We ran HSE06@PBE on Cs2LiGaH4F2 [C2/m, monoclinic] (-1% uniaxial strain along [001]) and found that its computed direct gap Eg,dir is 3.613 eV. When LiTiO3 [P4mm, tetragonal] is calculated with r²SCAN, the electronic density of states near the Fermi level (within about 0.2 eV) is 0.483 states/eV per atom. We ran HSE06@PBE on bismuth(III) bromide [P-3, trigonal] and found that its computed band gap is 3.55 eV. When Ta2WMo3 [Amm2] is calculated with r²SCAN, the electronic density of states near the Fermi level (within about 0.2 eV) is 0.478 states/eV per atom. When epsilon-InSe [P-6m2] (+2% biaxial strain in the (0001) plane) is calculated with CHGNet 0.3.0+D3(BJ) (machine-learned potential), the mean atomic volume is 29.6 Å³/atom. We ran GGA-PBEsol on 4H-carborundum (started as P63mc) and found that its mean atomic volume is 10.3 Å³/atom. Experimentally, SiC (R3m) has a volume of 10.35 Å³/atom (diffraction). We ran GGA-PBEsol on magnesite (magnesium carbonate) [R-3c, rhombohedral] and found that its computed band gap is 4.89 eV. When monoclinic GaAlO3 [C2/m] (-3% biaxial strain in the (001) plane, other dimensions held) is calculated with PET-MAD-S 1.6 (machine-learned potential), the ΔE vs. the undeformed cell is 26.87 meV per atom and the avg. in-plane stress (+ = tension) is -15.29 GPa. When ordered GaSe0.75S0.25 [P3m1, trigonal] (-2% biaxial strain in the (0001) plane) is calculated with PBE+D3(BJ), the hole eff. mass (directional harmonic avg.) is 0.304 mₑ, the ΔE vs. the undeformed cell is 7.681 meV per atom and the avg. in-plane stress (+ = tension) is -2.525 GPa. When ordered Hg0.5Zn0.5S [P63mc, hexagonal] is calculated with GGA-PBEsol, the crystallographic density Dx is 6.174 g/cm^3, the mean nearest-neighbour (NN) spacing is 2.376 Å, the a is 3.954 Å, the c is 13.11 Å and the mean distance between the sulfur site and the 4 closest atoms is 2.439 Å. We ran PBE+U on Gd4PtPb [F-43m] and found that its largest local magnetic moment (spin contribution) is 7.100 μB. When VW [R-3m, rhombohedral] is calculated with GGA-PBE, the crystallographic density Dx is 12.84 g/cm^3, the mean nearest-neighbour (NN) spacing is 2.653 Å, the a is 2.929 Å, the c is 12.26 Å and the minimum distance from W to any other atom is 2.653 Å. When Al3As2Sb [Imm2, orthorhombic] (-1% biaxial strain in the (001) plane) is calculated with GGA-PBEsol, the d_max from As to its first coordination shell is 2.477 Å and the (001) out-of-plane strain is 1.007 %. When TaAlN2 [P-3m1, trigonal] is calculated with SevenNet-l3i5 (machine-learned potential), the lowest ω_opt(Γ) (< 0 if imaginary) is 117.0 cm^-1. We ran r²SCAN on scandium orthotantalate [C2/c, monoclinic] and found that its computed band gap is 4.27 eV. We ran GFN1-xTB (tight binding) on CoNiSi4 [P4/mmm] and found that its mean atomic volume is 14.2 Å³/atom.